When PdSe2 (Pbca) at ambient pressure is measured, the volume is 21.20 Å³/atom (diffraction). rev-vdW-DF2 gives 1T-PdSe$_{2}$ (under 10 GPa) a cell volume per atom of 18.3 Å^3/atom.
TM gives MoZn4 in Im-3m a cell volume per atom of 20.1 Å^3/atom.
Experimentally, unstrained HfO2 (P21/c) has a volume of 11.53 Å³/atom (diffraction). DFT-r2SCAN gives rutile HfO$_{2}$ (ε$_{biax}$ = -1% in the (001) plane) a cell volume per atom of 12.2 Å^3/atom.
DFT-HSE06 predicts that GaAu$_{2}$Nb in Cmmm, no. 65 has a cell volume per atom of 17.0 Å^3/atom.
DFT (LDA) gives AlGaAs$_{2}$ in Pmn2$_{1}$, no. 31 a cell volume per atom of 22.3 Å^3/atom.
Measurements on unstrained Mn4N (Pm-3m) find a volume of 11.57 Å³/atom (diffraction). r2SCAN+rVV10 gives antiperovskite Mn4N in Pm-3m (+1% uniaxial strain along [001]) a cell volume per atom of 12.6 Å^3/atom.
MACE-MPA-0 (machine-learned potential) predicts that stannite SnCdCu$_{2}$Te$_{4}$ has a cell volume per atom of 31.2 Å^3/atom.
DFT (LDA) predicts that AlGa$_{3}$P$_{3}$Sb in R3m, no. 160 has a cell volume per atom of 21.7 Å^3/atom.
Experiment gives Co2B (I4/mcm) a volume of 8.85 Å³/atom (diffraction). MACE-MPA-0 (machine-learned potential) gives Co$_{2}$B in I4/mcm, no. 140 a cell volume per atom of 8.6 Å^3/atom.
DFT-PBEsol gives Be$_{2}$K$_{2}$PAs in P$\bar{6}$m2, no. 187 a cell volume per atom of 21.3 Å^3/atom.
DFT-r2SCAN predicts that LuCoSi in P4/nmm has a cell volume per atom of 16.2 Å^3/atom.
DFT-HSE06 gives AlAs<sub>2</sub>GaIn<sub>2</sub>P<sub>2</sub> in Cm a cell volume per atom of 24.2 Å^3/atom.